Simulation summary

Hf4Se7S (Pm) | r²SCAN+D3(BJ) | atomic volume 25.2 Å3/atom
ScNaNbVO7 (P1) | PET-OMat-S (machine-learned potential) | atomic volume 14.6 Å3/atom
Ba2IrAl (R3m) | DFT-r2SCAN | atomic volume 37.4 Å3/atom
NaAg3ZrSeS3 (R3m) | DFT-PBEsol | atomic volume 24.8 Å3/atom
Ti3Ag (P4/nmm) | EAM (force field) | atomic volume 17.8 Å3/atom [experimental value: Ti3Ag (P4/mmm): volume 17.31 Å³/atom (diffraction)]
YRhZnCd3 (R3m) | DFT-r2SCAN | atomic volume 19.0 Å3/atom
Ag2CdSiSeTe3 (P1) | DFT-PBEsol | atomic volume 29.1 Å3/atom
TiCoSi (Pnma) | PET-OMat-S (machine-learned potential) | atomic volume 13.0 Å3/atom